Computed values

In experiments on Bi2Fe4O9 (Pbam), a = 7.976, b = 8.444, c = 6.006 Å (orthorhombic Pbam, 300 K, neutron powder diffraction, on the paper's own axes).
Task: estimate the HSE06+D3 result for Bi2Fe4O9 in Pbam (remark: D3 may have made this false).
Answer: cell length a 7.934 Å, lattice constant b 8.381 Å and cell parameter along the c axis 5.981 Å

In experiments on GeHfO4 (I41/a), a = 4.85, c = 10.5 Å (scheelite).
Task: estimate the HSE06 result for scheelite-type GeHfO4.
Answer: cell length a 4.852 Å and cell parameter along the c axis 10.508 Å

Task: estimate the r2SCAN0 result for SrGeO3 in Pm-3m.
Answer: cell length a 3.772 Å

In the lab, Li2SO4·H2O (P21) shows a = 5.455, b = 4.869, c = 8.176 Å (diffraction, on the paper's own axes).
Q: What does optB88-vdW give for Li2SO4·H2O in P21?
A: The cell length a is 5.455 Å, the lattice constant b is 4.825 Å, the cell parameter along the c axis is 8.148 Å and the interaxial angle β is 107.16 degrees.

In experiments on LaCoGe3 (I4mm), a = 4.351, c = 9.872 Å (tetragonal BaNiSn3 type, 300 K, powder X-ray diffraction).
Q: What does optB88-vdW give for LaCoGe3 in I4mm?
A: The cell length a is 4.374 Å and the cell parameter along the c axis is 9.910 Å.

Experimentally, O2U (Fm-3m) has a = 5.471 Å (fluorite).
Q: What does BLYP give for cubic O2U?
A: The cell length a is 5.500 Å.

Measurements on Co2Si (Pnma) find a = 4.906, b = 3.729, c = 7.09 Å (powder, Guinier X-ray diffraction, on the paper's own axes).
Q: What does HSE06 give for Co2Si in Pnma?
A: The cell length a is 5.059 Å, the lattice constant b is 3.692 Å and the cell parameter along the c axis is 7.122 Å.

In the lab, Al2Fe3Si4 (Cmcm) shows a = 3.669, b = 12.385, c = 10.147 Å (293 K, diffraction, on the paper's own axes).
Task: estimate the RPBE result for Al2Fe3Si4 in Cmcm.
Answer: cell length a 3.676 Å, lattice constant b 12.293 Å and cell parameter along the c axis 10.139 Å